First-principles data

sodium trichloromercurate in Pm-3m, No. 221 / r2SCAN / theoretical density: 3.775 g/cc / average distance from each atom to its closest neighbor: 2.845 Å / a-axis length: 5.255 Å / mean distance between the sodium site and the 12 closest atoms: 3.716 Å
indium monosulfide in P63/mmc, No. 194 / r2SCAN / theoretical density: 5.419 g/cc / average distance from each atom to its closest neighbor: 2.832 Å / a-axis length: 3.842 Å / c: 7.042 Å / mean distance between the sulfur site and the 6 closest atoms: 2.832 Å [experiment: InS (Pnnm): density 5.18 g/cm³]
ordered SnHf0.5Ti0.5O3 in P4/mmm, No. 123 / PBEsol / theoretical density: 7.233 g/cc / average distance from each atom to its closest neighbor: 2.126 Å / a-axis length: 4.020 Å / c: 7.951 Å / mean distance between the tin site and the 12 closest atoms: 2.833 Å
ZnSnS2 in Pm, No. 6 / PBEsol / theoretical density: 4.518 g/cc / average distance from each atom to its closest neighbor: 2.403 Å / a-axis length: 3.905 Å / b-axis length: 3.918 Å / c: 6.221 Å / conventional unit-cell parameter β: 106.6 deg
Zr7P4O8 in P-1, No. 2 / r2SCAN / theoretical density: 4.818 g/cc / average distance from each atom to its closest neighbor: 2.202 Å / a-axis length: 6.482 Å / b-axis length: 6.739 Å / c: 7.793 Å / mean distance between the phosphorus site and the 4 closest atoms: 2.618 Å
Sr2SbNbO6 in Pmm2, No. 25 / PBE / theoretical density: 4.780 g/cc / average distance from each atom to its closest neighbor: 2.074 Å / a-axis length: 4.038 Å / b-axis length: 8.026 Å / c: 5.208 Å / mean distance between the antimony site and the 5 closest atoms: 2.235 Å
orthorhombic nickel germanide / r2SCAN / theoretical density: 8.214 g/cc / average distance from each atom to its closest neighbor: 2.325 Å / a-axis length: 5.336 Å / b-axis length: 3.434 Å / c: 5.796 Å / mean distance between the nickel site and the 10 closest atoms: 2.559 Å [experiment: a = 5.4, b = 3.45, c = 5.85 Å (powder, X-ray diffraction, on the paper's own axes)]
BaSrZrSnO6 in F-43m, +3% uniaxial strain along [001] / PBEsol / theoretical density: 6.192 g/cc / average distance from each atom to its closest neighbor: 2.228 Å / d_min(Zr–first shell): 2.057 Å / longest Zr–neighbour distance in the first coordination sphere: 2.124 Å / ⟨ε_⊥⟩: -0.623 %